According to PBE, a (100)-oriented surface of La3Pb7 (space group Cmmm, no. 65) (4.8 Å thick layer) (remark: doubtful: it includes the strain energy of another functional's geometry) has a specific surface energy of 0.64 J/m2.
At the SevenNet-0 (machine-learned potential) level, Mg2Ag5 (space group Immm, no. 71) shows a bulk modulus K of 72 GPa.
At the HSE06 level, a (110)-oriented surface of cubic BAs (15.3 Å thick layer) shows a valence band maximum below the vacuum level of 5.51 eV.
According to LDA, the W_Ti defect in C54 TiSi2 (substituted fraction x = 1/12) has a density of states within about 0.4 eV of the Fermi energy of 0.327 states/eV per atom.
According to PBE, a (110) film of LiAlF4 (about 9 Å thick) has a computed band gap E_g of 6.69 eV.
According to PET-OMAD-S (machine-learned potential), a (11-20)-oriented surface of delta-WN (8.6 Å thick layer) has a specific surface energy of 1.88 J/m2.
According to PBE, a (11-20)-oriented surface of CoAg (space group P-6m2, no. 187) (8.0 Å thick layer) has an electron work function of 3.92 eV.
According to PBE+D3(BJ), a neutral N vacancy (site 4 of 8) in SiGe5N8 (space group Pm) (28-atom cell, from the pure elements) (remark: doubtful: it includes the strain energy of another functional's geometry) has an energy of formation of 2.51 eV.
At the PBEsol level, the N_C⁰ defect in Hf2Ti3CN4 (space group R3m, no. 160) (40-atom cell, μ_i = μ_i(pure element)) shows an energy of formation of -2.06 eV.
According to PBEsol, a (11-20)-oriented surface of ordered Cd0.5Hg0.5Te (space group P3m1, no. 156) (6.9 Å thick layer) has a computed band gap E_g of 1.42 eV.
According to PBEsol, the V_Ti⁰ defect (14-fold site) in Ti5Ga4 (space group P6_3/mcm, no. 193) (36-atom supercell) has a density of states within about 0.4 eV of the Fermi energy of 1.020 states/eV per atom.
At the PBE0 level, Zn2HfGeO6 (space group R3, no. 146) shows a computed band gap E_g of 5.38 eV.
At the HSE03 level, the V_Hf⁰ defect in Hf2ZrSe6 (space group R-3, no. 148) (36-atom supercell) shows a net μ_spin per cell of 2 Bohr magnetons and a largest atomic spin magnetic moment of 0.081 Bohr magnetons.
At the r2SCAN level, β-Ge3N4 (space group P6_3/m, no. 176) shows a computed max. energy gap near E_F of 2.682 eV and a computed E_LUMO − E_HOMO of 2.682 eV.
At the HSE06@PBE level, a 2D slab of Hf2SnS6 shows a CBM depth below vacuum of 5.07 eV.
According to PET-OMAD-S+D3(BJ) (machine-learned potential), SrSi2 (space group P4332) has a formation energy of -0.49 eV/atom. Measurements on SrSi2 (I41/amd) find a formation enthalpy of -120.9 kJ/mol (298 K, Knudsen effusion mass spectrometry and weight loss).
According to r2SCAN, the (11-20) surface of La3ScGe3 (space group P-6m2) (4.7 Å film) has a specific surface energy of 0.99 J/m2.
According to PBE+D3(BJ), InTe (space group P-6m2, no. 187) has an a of 4.307 Å, a cell length c of 17.31 Å, a density of 5.790 g/cc, an average nearest-neighbour interatomic distance of 2.814 Å and a mean spacing of neighbouring layers of 8.657 Å. As measured, InTe (I4/mcm) has a density of 6.29 g/cm³ (298 K).
At the PBE level, Cs6BiSb (space group P4/mmm, no. 123) shows a V/N of 52.5 Å3/atom.
According to SevenNet-l3i5 (machine-learned potential), Bi substituting for Ge in Si4GeSn3 (space group Cm) (1 in 4) has a substitution energy E_sub of 0.93 eV.
At the PBE level, ThCr2Si2-type BaPd2As2 (space group I4/mmm, no. 139) shows a V/N of 21.9 Å3/atom.
According to HSE06@PBE, a 2D slab of ordered MoS1.5Se0.5 (space group Cm, no. 8) (4 layers thick) has a computed band gap E_g of 0.84 eV. In the lab, MoS1.5Se0.5 (alloy, P63/mmc) shows an optical gap of 1.79 eV (1 layer, photoluminescence).
According to LDA, MgCdSeS (space group Cm) has a directionally averaged hole effective mass (harmonic mean) of 0.373 m0 and a ΔE_mix vs. P3m1 MgCdS2 and P3m1 MgCdSe2 of 6.093 meV atom⁻¹.
At the optB88-vdW level, the Sb_Sn defect (site 2 of 2) in ordered Si0.5Ge0.25Sn0.25 (space group P3m1, no. 156) (substituted fraction x = 1/8) shows a substitution energy E_sub of 0.54 eV.
According to PBEsol, a (111) surface slab of CaCl2 (ca. 8 Å thick, outermost chlorine exchanged for bromine) has a CBM depth below vacuum of 2.53 eV.
According to PBE, a (100)-oriented surface of LaGeSi (space group I-4m2, no. 119) (4.3 Å thick layer) has an electron work function of 3.04 eV.
According to optB88-vdW, MgMnRh4O8 (space group F-43m, no. 216) has a largest atomic spin magnetic moment of 4.377 Bohr magnetons.
At the PBE level, HfZrGe2O8 (space group I-4, no. 82) shows an a of 4.900 Å, a cell length c of 10.64 Å, a density of 7.054 g/cc, an average nearest-neighbour interatomic distance of 1.853 Å and an average bond length from Ge to its 4 closest atoms of 1.795 Å.
According to PBE, Ta5AuS (space group F-43m) has an a of 12.61 Å.
At the r2SCAN+D3(BJ) level, a 2D slab of SiH (space group P-3m1, no. 164) (3 layers thick) shows a CBM depth below vacuum of 2.95 eV.
At the r2SCAN+D4 level, the (10-10) surface of wurtzite HgTe (space group P63mc) (8.0 Å film) shows a valence band maximum below the vacuum level of 5.04 eV. Measurements on HgTe (F-43m) find an ionisation energy of 5.5 eV (photoelectric threshold).
At the HSE06@PBE level, the (100) surface of PbBr2 (space group P42/mnm) (17.6 Å film) (remark: doubtful: the step to a band edge, which was taken from another method's bands, may not hold here) shows a computed lowest direct band-gap energy E_dir of 3.567 eV. Experimentally, bulk PbBr2 (Pnma) has a band gap of 4.1 eV (8 K, two-photon excitation spectroscopy).